First-principles data

When Pb4Hg4S7Se [P3m1] is calculated with DFT (PBEsol), the enthalpy of formation is -0.23 eV/atom.

We ran DFT (PBEsol) on La8Cu2Ag [C2/m] and found that its cell volume per atom is 28.7 Å3/atom.

When Pt4CuZn3 [I4/mmm] is calculated with DFT (PBEsol) (remark: without LO-TO splitting), the highest Γ-point phonon frequency is 222 1/cm.

We ran LDA+U on La2NiO4 [I4/mmm] (remark: not the ground state) and found that its highest spin magnetic moment among all atomic sites is 1.772 Bohr magnetons. As measured, La2NiO4 (P42/ncm) has an ordered moment of 1.7 μB (for Ni, roughly).

When Ba2AgSbO6 [I4/m] (+2.4% uniaxial strain along [001], other dimensions held) is calculated with HLE17 (remark: doubtful), the electron effective mass m* is 2.61 m_e.

We ran MACE-MPA-0+D3(BJ) (machine-learned potential) on HfSn3O8 [Cmmm] (-1.5% biaxial strain in the (100) plane) and found that its strain energy Es is 8.395 meV/atom and its average in-plane normal stress (+ tensile, − compressive) is -7.484 GPa.

We ran RPA@PBEsol on Fe3Pt [P4/mmm] (remark: doubtful: it includes the strain energy of another functional's geometry) and found that its E − E(P2/m) is -8.76 meV/atom.

We ran DFT (PBEsol) on tin monocarbide [R3m] and found that its enthalpy of formation is 0.75 eV/atom.